CdS4Zn3 (#38) by HSE06 -> calculated direct gap Eg,dir 2.990 eV; vs expt.: Cd0.25Zn0.75S (alloy, P63mc): band gap 3.2 eV (film, optical absorption)
GeHfO3 (P21/m) by TPSS -> calculated direct gap Eg,dir 2.704 eV
AsLaSSr (#160), +5.4% shear strain between [11-20] and [0001] by M06-SX -> calculated direct gap Eg,dir 1.696 eV
Ca4S5Sr (#12) by r²SCAN -> calculated direct gap Eg,dir 3.366 eV